DFT results

[MACE-MPA-0 (machine-learned potential)] Ba4Pt4In2SnPbGe8 (I4mm): mean atomic volume = 24.3 Å^3/atom
[hybrid DFT (HSE06)] Mn2MgF6 (No. 148): mean atomic volume = 15.6 Å^3/atom
[r2SCAN+rVV10] Ga2NP (No. 8): mean atomic volume = 15.3 Å^3/atom
[hybrid DFT (HSE06)] ZnHgBe2S4 (No. 8): mean atomic volume = 18.3 Å^3/atom
[DFT (PBEsol)] Ti2CeO6 (No. 162): mean atomic volume = 12.0 Å^3/atom; vs experimental value: Ti2CeO6 (C2/c): volume = 12.28 Å³/atom (diffraction)
[PET-MAD-S 1.6 (machine-learned potential)] Ga4Pd3CuY3 (No. 44): mean atomic volume = 18.6 Å^3/atom
[PET-OMat-S (machine-learned potential)] Tl2MgSiTe2Se2 (No. 5): mean atomic volume = 31.2 Å^3/atom
[PET-OMAD-S (machine-learned potential)] GaAgAu2Ba (No. 119): mean atomic volume = 23.0 Å^3/atom
[DFT (PBEsol)] Sn2AuCuSr (No. 1): mean atomic volume = 23.3 Å^3/atom
[DFT (PBEsol)] Bi2Mg4N (No. 139): mean atomic volume = 20.2 Å^3/atom
[DFT (PBEsol)] Y3Ca3As2PS3 (No. 8): mean atomic volume = 23.1 Å^3/atom
[DFT (PBEsol)] Be2MgSe3 (No. 9): mean atomic volume = 19.6 Å^3/atom
[MACE-MPA-0 (machine-learned potential)] monoclinic Mo2ZrO8 (No. 15): mean atomic volume = 13.9 Å^3/atom; vs experimental value: volume = 13.00 Å³/atom (diffraction)
[DFT (PBEsol)] AlWV (No. 156): mean atomic volume = 14.5 Å^3/atom
[DFT (PBEsol)] InB2As3 (No. 44) (remark: doubtful: it relaxed to a cell whose proportions differ from the given one's by over 8%): mean atomic volume = 17.5 Å^3/atom
[DFT (PBEsol)] PtSnTe4 (No. 10): mean atomic volume = 26.9 Å^3/atom
[PET-MAD-S 1.6 (machine-learned potential)] ZnHgSSe (No. 6): mean atomic volume = 24.3 Å^3/atom
[DFT (PBEsol)] Ti5Zr (No. 189): mean atomic volume = 17.7 Å^3/atom
[DFT (PBEsol)] WO2 (No. 225): mean atomic volume = 9.7 Å^3/atom; vs experimental value: WO2 (P21/c): volume = 11.09 Å³/atom (diffraction)
[hybrid DFT (HSE06)] BiIn5Au6 (No. 155): mean atomic volume = 23.0 Å^3/atom
[rVV10] Bi2ScSbSe6 (No. 8): mean atomic volume = 28.3 Å^3/atom
[DFT (PBEsol)] NiRh4Ru (No. 6): mean atomic volume = 13.1 Å^3/atom
[EAM (force field)] Ag3Ni5 (No. 69): mean atomic volume = 13.8 Å^3/atom
[SOGGA] Pt3O4 (No. 223): mean atomic volume = 12.3 Å^3/atom
[PET-MAD-S 1.6 (machine-learned potential)] AgLa2As (No. 63): mean atomic volume = 30.2 Å^3/atom
[PET-MAD-S 1.6 (machine-learned potential)] Al2PBi (No. 122): mean atomic volume = 25.7 Å^3/atom
[DFT (r2SCAN)] AuAgO3 (No. 9): mean atomic volume = 12.9 Å^3/atom
[DFT (PBEsol)] Ac4Cu3AgO4SeS3 (Cm): mean atomic volume = 18.2 Å^3/atom
[DFT (PBEsol)] Al2Cu2SeTe3 (No. 8): mean atomic volume = 25.5 Å^3/atom
[PET-OMat-S (machine-learned potential)] Pb4BaS5 (No. 71): mean atomic volume = 28.4 Å^3/atom
[DFT (PBEsol)] Al3PAs2 (No. 119): mean atomic volume = 22.1 Å^3/atom
[PET-MAD-S 1.6 (machine-learned potential)] Al2CaSe4 (No. 97): mean atomic volume = 25.3 Å^3/atom